Calculated properties

Formula & Symmetry & Method & Bulk modulus [GPa] & lab value \\
\hline
orthorhombic AlPtLa$_2$Ge$_2$ & Imm2, #44 & PET-OMAD-S (machine-learned potential) & 80 & - \\
monoclinic CdCaBr$_4$ & P2/m, #10 & PBE+D4 & 17 & - \\
trigonal CSi$_2$ & P-3m1, #164 & DFT-PBEsol & 140 & - \\
rock-salt VN & Fm-3m, #225 & DFT-PBE & 316 & VN (Fm-3m): bulk modulus = 268 GPa (single crystal, film, Voigt-Reuss-Hill average of measured single-crystal elastic constants) \\